Si was studied in HSE06+D3 (remark: without LO-TO splitting), where its highest zone-center phonon frequency equals 543 cm-1. Experimentally, it has a highest zone-centre phonon of 520 cm⁻¹ (diamond cubic, single crystal, micro-Raman).
Within RPBE, NaCl (remark: without LO-TO splitting) is found to have a highest zone-center phonon frequency of 130 cm-1. In the lab, NaCl (Fm-3m) shows a highest zone-centre phonon of 164 cm⁻¹ (film, far-infrared transmission).
rock-salt LiCl (Fm-3m) was studied in PBE0 (remark: without LO-TO splitting), where its highest zone-center phonon frequency equals 177 cm-1. In experiments on LiCl (Fm-3m), the highest zone-centre phonon is 201 cm⁻¹ (film, far-infrared transmission).
Within revPBE, Ti2InC MAX phase (remark: without LO-TO splitting) is found to have a highest zone-center phonon frequency of 613 cm-1.
rock-salt AgBr (Fm-3m) was studied in B3LYP (remark: without LO-TO splitting), where its highest zone-center phonon frequency equals 53 cm-1. Experimentally, AgBr (Fm-3m) has a highest zone-centre phonon of 85 cm⁻¹ (25 K, far-infrared reflection).
rock-salt NaBr (Fm-3m) was studied in revPBE (remark: without LO-TO splitting), where its highest zone-center phonon frequency equals 105 cm-1. When NaBr (Fm-3m) is measured, the highest zone-centre phonon is 135 cm⁻¹ (film, far-infrared transmission).
tetragonal Na3SbS4 was studied in SCAN (remark: without LO-TO splitting), where its highest zone-center phonon frequency equals 387 cm-1.
Within PBE, LiV3O8 (P21/m) (remark: without LO-TO splitting) is found to have a highest zone-center phonon frequency of 1024 cm-1.
Within r2SCAN+D3, monoclinic CuO (remark: without LO-TO splitting) is found to have a highest zone-center phonon frequency of 624 cm-1. In experiments on it, the highest zone-centre phonon is 625 cm⁻¹ (monoclinic (tenorite), powder, 300 K, Raman spectroscopy).
cubic spinel ZnGa2O4 was studied in vdW-DF3-opt2 (remark: without LO-TO splitting), where its highest zone-center phonon frequency equals 675 cm-1. In the lab, ZnGa2O4 (Fd-3m) shows a highest zone-centre phonon of 714 cm⁻¹ (Raman).
fluorite-type SrCl2 (Fm-3m) was studied in BLYP (remark: without LO-TO splitting), where its highest zone-center phonon frequency equals 166 cm-1.
delafossite CuFeO2 was studied in revPBE (remark: without LO-TO splitting), where its highest zone-center phonon frequency equals 607 cm-1. As measured, CuFeO2 (R-3m) has a highest zone-centre phonon of 692.3 cm⁻¹ (rhombohedral delafossite, single crystal, Raman spectroscopy).
Ag2MoO4 (Fd-3m) was studied in vdW-DF2 (remark: without LO-TO splitting), where its highest zone-center phonon frequency equals 799 cm-1. When it is measured, the highest zone-centre phonon is 872 cm⁻¹ (powder, 295 K, micro-Raman).
Ruddlesden-Popper Sr2TiO4 (I4/mmm) was studied in HSE06+D3 (remark: without LO-TO splitting), where its highest zone-center phonon frequency equals 594 cm-1. Experimentally, it has a highest zone-centre phonon of 578 cm⁻¹ (powder, Raman).
Within r2SCAN, Cr2O3 (R-3c) (remark: without LO-TO splitting) is found to have a highest zone-center phonon frequency of 671 cm-1.
Within optB88-vdW, rock-salt EuTe (Fm-3m) (remark: without LO-TO splitting) is found to have a highest zone-center phonon frequency of 115 cm-1. When EuTe (Fm-3m) is measured, the highest zone-centre phonon is 110 cm⁻¹ (at 5 K, by far-infrared transmission, on a film).
antifluorite Mg2Si was studied in BEEF-vdW (remark: without LO-TO splitting), where its highest zone-center phonon frequency equals 275 cm-1. Experiment gives it a highest zone-centre phonon of 266.9 cm⁻¹ (300 K, infrared-active TO mode).
CaWO4 (I41/a) was studied in rev-vdW-DF2 (remark: without LO-TO splitting), where its highest zone-center phonon frequency equals 899 cm-1. When it is measured, the highest zone-centre phonon is 911 cm⁻¹ (room-temperature Raman scattering).
orthorhombic Sb2Se3 (Pnma) was studied in HSEsol (remark: without LO-TO splitting), where its highest zone-center phonon frequency equals 239 cm-1. Experimentally, Sb2Se3 (Pnma) has a highest zone-centre phonon of 213 cm⁻¹ (at 300 K, by Raman spectroscopy, on a single crystal).
Within PBE, Ti2AlC MAX phase (P63/mmc) (remark: without LO-TO splitting) is found to have a highest zone-center phonon frequency of 642 cm-1.
Within PBE+D3, rutile MgF2 (P42/mnm) (remark: without LO-TO splitting) is found to have a highest zone-center phonon frequency of 504 cm-1. In the lab, MgF2 (P42/mnm) shows a highest zone-centre phonon of 511.2 cm⁻¹ (rutile, single crystal, 300 K, Raman spectroscopy).
Within r2SCAN+D3, zinc-blende ZnS (remark: without LO-TO splitting) is found to have a highest zone-center phonon frequency of 281 cm-1. Measurements on it find a highest zone-centre phonon of 277.5 cm⁻¹ (16 K, Raman scattering).
Within r2SCAN+rVV10, sulvanite Cu3VS4 (P-43m) (remark: without LO-TO splitting) is found to have a highest zone-center phonon frequency of 451 cm-1.
Within PBE+D3, covellite CuS (remark: without LO-TO splitting) is found to have a highest zone-center phonon frequency of 450 cm-1. Experiment gives CuS (hexagonal covellite, P63/mmc) a highest zone-centre phonon of 471 cm⁻¹ (film, Raman spectroscopy).